Simulation summary

ordered Sn0.5Si0.4Ge0.1 (No. 8) by SevenNet-0 (machine-learned potential) -> volume 27.6 Å³ per atom
Sn2ZrS6 (No. 162), 2D sheet, 2 ML by DFT-LDA -> cleavage energy 0.22 J/m²
Cu2La2O5 (No. 55) by vdW-DF3-opt2 -> density of states within about 0.4 eV of the Fermi level 0.242 states/eV per atom
MnZrP(010) (No. 62), film thickness 7.2 Å by PBEsol+DMFT -> largest lasting moment of a d shell in the paramagnet 3.153 μB, largest instantaneous moment of a d shell 3.376 μB
Sn2HfS4Se2 (No. 12), 2D sheet, layer count 1 by r2SCAN+D3(BJ) -> hole mass (harmonic mean over directions) 0.250 m_e
Ni5Pd2Co (No. 160) by r2SCAN meta-GGA -> density of states within about 0.4 eV of the Fermi level 1.130 states/eV per atom, spin polarisation near the Fermi level -72.40 %, largest spin moment on one atom 1.984 μB
Cs2SeS2 (Cmc21), neutral Se vacancy, 40-atom cell, from the pure elements by r2SCAN meta-GGA -> formation energy 0.93 eV
Sn2GaSb (No. 122), Cd(Ga), 1 out of 8 by rev-vdW-DF2 (remark: doubtful: it includes the strain energy of another functional's geometry) -> substitution energy 0.57 eV
Al2GaInS6 (No. 146), Cd(Al) (site 1 of 2), 1 out of 6 by optB88-vdW (remark: doubtful: the moment doesn't fit the electron count, so bands are partly filled on this k-mesh) -> net spin moment of the cell 0.677 μB, largest spin moment on one atom 0.045 μB
NiCo3Cr12Nb4Ta4 (No. 12) by DFT (PBEsol) -> density of states within about 0.4 eV of the Fermi level 1.282 states/eV per atom, spin polarisation near the Fermi level -0.61 %, largest spin moment on one atom 0.286 μB, energy of mixing from TaNbCr3Co and TaNbCr3Ni in the P2/m structure -0.546 meV/atom
ReVW2S8 (No. 44), neutral H(i), 24-atom supercell, elemental reference states by PET-OMat-S (machine-learned potential) (remark: doubtful: it includes the strain energy of another functional's geometry) -> formation energy 0.88 eV
stannite-type SnHgCu2Se4 by HSE06 hybrid DFT (remark: doubtful: it includes the strain energy of another functional's geometry) -> formation energy -0.39 eV per atom
Cu3Ag17 (No. 1), Li(Ag) (site 13 of 17), 1 out of 34 by PET-OMat-S (machine-learned potential) -> substitution energy -0.66 eV
gadolinium orthovanadate (GdVO4) (No. 141) by HSE12s -> magnetic moment 1.17 μB per atom
Co4Pd (R-3m) by r2SCAN meta-GGA -> formation energy 0.06 eV per atom
FrAu3Se2 (P-3m1), S substituting for Se, 1 in 12 by r2SCAN meta-GGA -> lattice constant a 6.472 Å, lattice constant c 5.330 Å, mean distance from the doped site to its 3 nearest neighbours 2.330 Å, change in volume per atom -0.329 %
CuZr6As2 (No. 189) by r2SCAN meta-GGA -> lattice constant a 7.449 Å, lattice constant c 3.701 Å, density 7.103 g/cm³, mean distance to the nearest neighbour 2.770 Å, shortest distance between two atoms 2.629 Å
KSb4F13 (No. 82), neutral V(F) (site 4 of 4), 36-atom supercell by DFT-LDA -> net spin moment of the cell 1 μB, largest spin moment on one atom 0.932 μB
Zn2Ag2TeO6(010) (No. 12), film thickness 9.2 Å by r2SCAN+D3(BJ) -> ionization energy 5.34 eV
W4Ta3 (No. 139), neutral V(Ta) (14-fold site), 35-atom host supercell, Ta-rich regime by OFR2 (remark: doubtful: it includes the strain energy of another functional's geometry) -> formation energy 4.35 eV
AgCu7 (Cmmm), Li substituting for Ag, 1 in 4 by PET-MAD-S 1.6 (machine-learned potential) -> substitution energy -0.51 eV
PdPt4MgSb (No. 123), neutral Sb(Pt), 28-atom supercell by DFT-LDA -> density of states within about 0.4 eV of the Fermi level 0.345 states/eV per atom
Cd5MgTe6 (No. 146), neutral V(Cd) (site 3 of 3), 24-atom supercell by DFT-LDA (remark: doubtful: the moment doesn't fit the electron count, so bands are partly filled on this k-mesh) -> net spin moment of the cell 1.407 μB, largest spin moment on one atom 0.293 μB
PtS (P42/mmc) by HSE06 hybrid DFT -> calculated band gap 1.63 eV; vs experiment: optical gap 1.4 eV (at an unstated temperature, by diffuse reflectance)
ordered Hf0.2Zr0.8C (No. 139) by DFT (PBEsol) -> lowest optical phonon at the zone centre (negative if imaginary) 109.8 cm⁻¹
Ag3AsSe4 (No. 31) by PET-OMat-S (machine-learned potential) -> formation energy -0.08 eV per atom
L10 VIr (P4/mmm), As substituting for V, 1 in 16 by r2SCAN meta-GGA -> density of states within about 0.4 eV of the Fermi level 0.896 states/eV per atom
Sb5Se5S2(100) (No. 12), film thickness 6.6 Å by PET-OMat-S (machine-learned potential) -> surface energy 0.27 J/m²
BaMgS2, (001) film, about 9 Å thick (on the ordered crystal's own axes), with Pb for the outermost Ba by HSE06 hybrid DFT -> calculated band gap 2.27 eV
AgZnPO4 (I-4), (100) surface, 10.2 Å film by PBEsol+U (remark: doubtful: it includes the strain energy of another functional's geometry) -> surface energy 0.57 J/m²
TiMg(101) (No. 129), film thickness 16.4 Å by r2SCAN meta-GGA -> work function 3.62 eV
ordered P2Se1.5S1.5 (No. 4) by r2SCAN+D3(BJ) -> energy of mixing from P2S3 and P2Se3 in the P21/c structure 3.027 meV/atom